Computed values

Hf2ZrGe3N8 [P1], on the lattice of Hf2ZrSi3N8 | r2SCAN+D3(BJ)-ATM | calculated smallest direct gap: 2.858 eV
W3N8 [Cmmm] | DFT-PBE | longest distance from W to its first shell of neighbours: 2.254 Å
Ba2SbI [P4/mmm] | PET-OMAD-S (machine-learned potential) | lowest optical phonon at the zone centre (negative if imaginary): 28.57 cm⁻¹
LiScN2I2 [P21/c] | optB88-vdW | volume: 28.2 Å³ per atom
Hf3TiAl2C2 [P3m1], +1.5% biaxial strain in the (10-10) plane, other dimensions held | DFT (r2SCAN) | density of states within about 0.2 eV of the Fermi level: 0.301 states/eV per atom | mean in-plane stress, positive in tension: 5.057 GPa
cadmium metasilicate [C2/m] | MACE-MPA-0 (machine-learned potential) | volume: 12.4 Å³ per atom [experiment: CdSiO3 (P21/c): volume 12.62 Å³/atom (293 K, diffraction)]
Au2AgSn3 [P-3m1] | MACE-MPA-0 (machine-learned potential) | lowest optical phonon at the zone centre (negative if imaginary): 23.33 cm⁻¹
Sc4InN5 [R-3m], +3% biaxial strain in the (0001) plane, other dimensions held | DFT (r2SCAN) | hole mass (harmonic mean over directions): 0.619 m_e | energy relative to the unstrained cell: 30.75 meV/atom | mean in-plane stress, positive in tension: 13.76 GPa
Si3GeSn2 [Imm2] | GFN1-xTB (tight binding) (remark: without LO-TO splitting) | top optical phonon: 442 cm⁻¹
sodium bismuth sulfide [I41/amd], +3% biaxial strain in the (001) plane | rVV10 | hole mass (harmonic mean over directions): 0.209 m_e
polydymite (trinickel tetrasulfide) | DFT (r2SCAN) | density of states within about 0.4 eV of the Fermi level: 0.550 states/eV per atom
CdPt7 [Fm-3m], on the lattice of GaPt7 | DFT-PBEsol | mean distance to the nearest neighbour: 2.761 Å | mean distance from the Cd site to its 12 nearest neighbours: 2.761 Å
CoPdZnIn [F-43m], at 4 GPa | r2SCAN+rVV10 | net moment: 0.47 μB per atom
Ni4GaGe3 [Pmc21] | DFT-PBE | volume: 13.7 Å³ per atom
KFeTi2O6 [P4/mmm] | hybrid DFT (HSE06) | largest spin moment on one atom: 4.181 μB
zirconium disulfide [P21/c] | DFT-PBE (remark: doubtful: it includes the strain energy of another functional's geometry) | energy of formation: -1.50 eV per atom [experiment: ZrS2 (P-3m1): formation enthalpy -135.3 kcal/mol (298 K)]
TaVO4 [I41md], on the lattice of TaNbO4 | DFT-PBEsol | calculated band gap: 0.00 eV
SnGeSi2O8 [P2/m], +2% uniaxial strain along [010] | HSE06@PBE | calculated smallest direct gap: 3.867 eV
4H-germanium | CHGNet 0.3.0 (machine-learned potential) | volume: 23.9 Å³ per atom [experiment: Ge (Fd-3m): volume 22.63 Å³/atom (298 K, diffraction)]
SnSi4 [Cm], -1.2% biaxial strain in the (001) plane | DFT-PBEsol | longest distance from Sn to its first shell of neighbours: 2.587 Å | strain normal to the (001) plane: 0.578 %
gallium phosphide [P63/mmc] | DFT-PBE | volume: 17.4 Å³ per atom [experiment: GaP (F-43m): volume 20.24 Å³/atom (diffraction)]
GaAlP2 [P-4m2] | DFT-PBEsol | static permittivity: 11.6
ScSi2NbO8 [I-4m2], -2.4% biaxial strain in the (110) plane | DFT-PBEsol | mean electron mass: 1.59 electron masses
ScH2 [Fm-3m], on the lattice of LuH2 | DFT-PBEsol (remark: without LO-TO splitting) | top optical phonon: 1045 cm⁻¹
Pt5S7Se3 [P3m1], P3m1 order with 20% unlike pairs | r2SCAN+rVV10 (remark: doubtful: it includes the strain energy of another functional's geometry) | energy of formation: -0.48 eV per atom
MgZn2S2Se [P3m1], -3% biaxial strain in the (0001) plane | PET-OMAD-S+D3(BJ) (machine-learned potential) | volume: 19.9 Å³ per atom
GeTaCSn [Pmm2] | MACE-MPA-0 (machine-learned potential) (remark: doubtful: it relaxed to a cell whose proportions differ from the given one's by over 8%) | bulk modulus: 71 GPa
Ga4PAsSb2 [Pm], -2.4% uniaxial strain along [100] | DFT (r2SCAN) | energy relative to the unstrained cell: 3.468 meV/atom | uniaxial stress, positive in tension: -1.754 GPa
KScTi2O6 [P4/mmm] | DFT-PBEsol | volume: 11.2 Å³ per atom
Ga5AlAs6 [Cm] | revPBE+D3 | hole mass (harmonic mean over directions): 0.093 m_e
W2Se3Te [P3m1] | DFT-PBE | calculated band gap: 0.74 eV
Bi4OSe5, ultrathin sheet | DFT-PBEsol (remark: doubtful) | ionization potential: 5.75 eV